Simulation summary

r²SCAN+D4 gives Li2Ge2S5 [Pmm2, orthorhombic] an atomic volume of 20 A^3/atom. r²SCAN gives Cu3Al [C2/m] an atomic volume of 12 A^3/atom. HSE gives CsIn(TeO3)BrCl [P-1, triclinic] an atomic volume of 27 A^3/atom. r²SCAN+rVV10 predicts that HgCd3Te4 [P-43m, cubic] has an atomic volume of 35 A^3/atom. r²SCAN predicts that TiTaO4 [P21/c, monoclinic] has an atomic volume of 11 A^3/atom. r²SCAN predicts that LiCuF4 [P21/c, monoclinic] has an atomic volume of 10 A^3/atom. r²SCAN+rVV10 predicts that CuAl2 [Cmce] has an atomic volume of 15 A^3/atom. Experiment gives CuAl2 (I4/mcm) a volume of 14.96 Å³/atom (diffraction). r²SCAN+U gives K2Ti3O7 [P21/m, monoclinic] an atomic volume of 13 A^3/atom. r²SCAN gives Ta2Mo3 [I4/mmm, tetragonal] an atomic volume of 16 A^3/atom. r²SCAN predicts that GeTe [P213, cubic] has an atomic volume of 28 A^3/atom. In experiments on GeTe (Fm-3m), the volume is 27.16 Å³/atom (diffraction). vdW-DF3-opt2 gives Tl2PdSe2 [Cmc21, orthorhombic] an atomic volume of 27 A^3/atom. r²SCAN predicts that Mn3AsN [P-4m2, tetragonal] has an atomic volume of 14 A^3/atom.